{"compound": "3R-molybdenum disulfide", "space_group": "R3m", "method": "LDA", "m_h* (harmonic average over directions) [mₑ]": 0.675, "expt.": "MoS2 (2H, P63/mmc): hole mass 0.8 m_e (in the basal plane, 20 K, ARPES)"}
{"compound": "TiMo2Si6 (titanium molybdenum silicide)", "space_group": "C222", "system": "(001) surface plane, 6.5 Å thick layer", "method": "GGA-PBEsol", "electron work function [eV]": 4.33}
{"compound": "Ba2HfNbO6 (barium hafnium niobium oxide)", "space_group": "P4/mmm", "system": "v_O^0 (next to 1 Hf and 1 Nb), supercell of 30 atoms", "method": "GGA-PBEsol", "mean outward relaxation of the nearest neighbours around the defect [angstrom]": 0.008, "largest host-atom relaxation distance [angstrom]": 0.043}
{"compound": "GeTiO4", "space_group": "P-421m", "system": "Nb_Ti, site fraction 1/4", "method": "r²SCAN", "net spin magnetization integrated over the cell [μB]": 0.993, "largest atomic spin magnetic moment [μB]": 0.483}
{"compound": "alpha-Sn", "space_group": "Fd-3m", "method": "r²SCAN", "density of electronic states g(E) within roughly 0.4 eV on either side of the Fermi level [states/eV per atom]": 0.059}
{"compound": "Ta2AsP", "space_group": "Imm2", "system": "under -1% of biaxial strain in the (001) plane ({001} on the underlying tetragonal axes)", "method": "GGA-PBE", "lattice parameter a [angstrom]": 3.346, "lattice parameter b [angstrom]": 3.386, "lattice parameter c [angstrom]": 11.71}
{"compound": "epsilon-ditungsten carbide", "system": "F_C (site 1 of 2), site fraction 1/9", "method": "PET-MAD-S 1.6 (machine-learned potential)", "energy of substitution [eV]": 2.84}
{"compound": "ordered Rb0.5K0.5Cl", "space_group": "R-3m", "system": "(11-20) surface plane, 6.8 Å thick layer", "method": "GGA-PBEsol", "mean nearest-neighbour (NN) spacing [angstrom]": 3.109, "slab thickness between the outermost nuclei [angstrom]": 4.516, "minimum nearest-neighbour distance [angstrom]": 3.059}
{"compound": "GeSnI4", "system": "Ag substituting for Sn in a sheet, 16.7% Ag", "method": "GGA-PBE", "geometric thickness (center to center of the outermost atoms) [angstrom]": 3.680, "average bond length at the dopant site (6 nearest neighbors) [angstrom]": 3.095, "areal strain based on area per atom [%]": -1.994}
{"compound": "Sn2Si4C5Ge", "space_group": "P3m1", "system": "neutral Sn vacancy (site 2 of 2), 36-atom cell, from the pure elements", "method": "LDA", "remark": "doubtful: it includes the strain energy of another functional's geometry", "E_f [eV]": 4.17}
{"compound": "ordered In0.5Ga0.5S", "space_group": "R3m", "system": "free-standing 2D crystal, 2 ML", "method": "HSE06@PBE", "calculated band-gap energy [eV]": 2.25}
{"compound": "2H-CuGaO2", "space_group": "P63/mmc", "method": "GGA-PBEsol", "lattice parameter a [angstrom]": 2.970, "lattice parameter c [angstrom]": 11.42}
{"compound": "ordered W0.5Mo0.5N", "space_group": "Pmm2", "method": "TPSS", "density of electronic states g(E) within roughly 0.4 eV on either side of the Fermi level [states/eV per atom]": 0.539}
{"compound": "TaWMoS6 (tantalum tungsten molybdenum sulfide)", "system": "v_S^0 (next to 1 Mo and 2 Ta) in a sheet, supercell of 27 atoms", "method": "GGA-PBEsol", "geometric thickness (center to center of the outermost atoms) [angstrom]": 3.197, "mean outward relaxation of the nearest neighbours around the defect [angstrom]": -0.017, "largest host-atom relaxation distance [angstrom]": 0.083}
{"compound": "ordered Sn0.25Si0.75", "space_group": "P-6m2", "system": "In_Si (next to 4 Si), site fraction 1/24", "method": "GGA-PBEsol", "remark": "doubtful: the k-mesh, or the interpolation on it, may be too coarse", "density of electronic states g(E) within roughly 0.4 eV on either side of the Fermi level [states/eV per atom]": 0.109}
{"compound": "lithium iron arsenide (LiFeAs)", "space_group": "P4/nmm", "system": "(100) surface plane, 7.6 Å thick layer", "method": "revPBE", "electron work function [eV]": 3.76}
{"compound": "ScGeSbTe4", "space_group": "Cm", "method": "r²SCAN", "remark": "doubtful", "density of electronic states g(E) within roughly 0.4 eV on either side of the Fermi level [states/eV per atom]": 0.090}
{"compound": "TaTiRu2", "space_group": "P4/mmm", "system": "(110) surface, 4.4 Å film", "method": "GGA-PBE", "surface formation energy [J/m^2]": 2.18}
{"compound": "ordered NiHf0.5Ti0.5O3", "space_group": "R3", "system": "Fe_Ni (site 1 of 2), site fraction 1/8", "method": "GGA-PBEsol", "lattice parameter a [angstrom]": 5.138, "lattice parameter c [angstrom]": 13.53, "average bond length at the dopant site (6 nearest neighbors) [angstrom]": 1.977, "volumetric strain based on volume per atom [%]": -0.577}
{"compound": "In4NAs3", "space_group": "R3m", "system": "(11-20) surface, 10.2 Å film", "method": "r²SCAN", "valence band maximum below the vacuum level [eV]": 5.11}
{"compound": "wurtzite BeSe", "space_group": "P63mc", "system": "(11-20) surface, 3.7 Å film", "method": "rSCAN", "CBM depth below vacuum [eV]": 2.55}
{"compound": "B11SiAs2", "space_group": "Cm", "system": "intermediate pair", "method": "GGA-PBEsol", "remark": "doubtful: the reference from which the result counts may be unsound", "pair binding energy (negative = bound) [eV]": 1.084}
{"compound": "PdNiGe", "space_group": "Pmn21", "method": "MACE-MPA-0 (machine-learned potential)", "formation energy [eV atom⁻¹]": -0.35}
{"compound": "TaSi2C3", "space_group": "P3m1", "system": "(11-20) surface, 9.5 Å film", "method": "LDA", "remark": "doubtful: it includes the strain energy of another functional's geometry", "surface formation energy [J/m^2]": 2.51}
{"compound": "Ta2NbN3", "space_group": "Imm2", "system": "(010) surface, 13.5 Å film", "method": "r²SCAN", "remark": "doubtful: it includes the strain energy of another functional's geometry", "surface formation energy [J/m^2]": 3.32}
{"compound": "MnNiF4 (manganese nickel fluoride)", "space_group": "Cmmm", "system": "v_Mn^0, 24 atoms per supercell, pure elements as reference", "method": "GGA-PBEsol", "remark": "not the ground state; doubtful", "E_f [eV]": 2.27}
{"compound": "zincblende scandium nitride", "method": "GGA-PBE", "⟨ε_∞⟩": 6.647, "orientationally averaged refractive index in the long-wavelength limit": 2.578, "linear birefringence (e-ray index minus o-ray index)": 0.000, "expt.": "ScN (Fm-3m): electronic permittivity 8.3 (film, spectroscopic ellipsometry), refractive index 2.46"}
{"compound": "Ba3ZrTi2O9 (barium zirconium titanium oxide)", "space_group": "P-3m1", "method": "GGA-PBE", "calculated widest band gap in the vicinity of the Fermi level [eV]": 2.156, "calculated energy of the lowest unoccupied state relative to the highest occupied state [eV]": 2.156}
{"compound": "LiAg2Br3", "space_group": "Cmmm", "system": "(010) surface, 8.4 Å film", "method": "HSE", "calculated band-gap energy [eV]": 2.29}
{"compound": "ZnScGaO4 (zinc scandium gallium oxide)", "space_group": "Imma", "method": "GGA-PBEsol", "m_h* (harmonic average over directions) [mₑ]": 1.317}
{"compound": "δ-hafnium nitride", "system": "(001) surface plane, 13.6 Å thick layer", "method": "GGA-PBEsol", "density of electronic states g(E) within roughly 0.2 eV on either side of the Fermi level [states/eV per atom]": 0.278}
{"compound": "1T-Li2MnO2", "system": "(0001) surface plane, 15.7 Å thick layer", "method": "SevenNet-l3i5 (machine-learned potential)", "surface formation energy [J/m^2]": 0.48}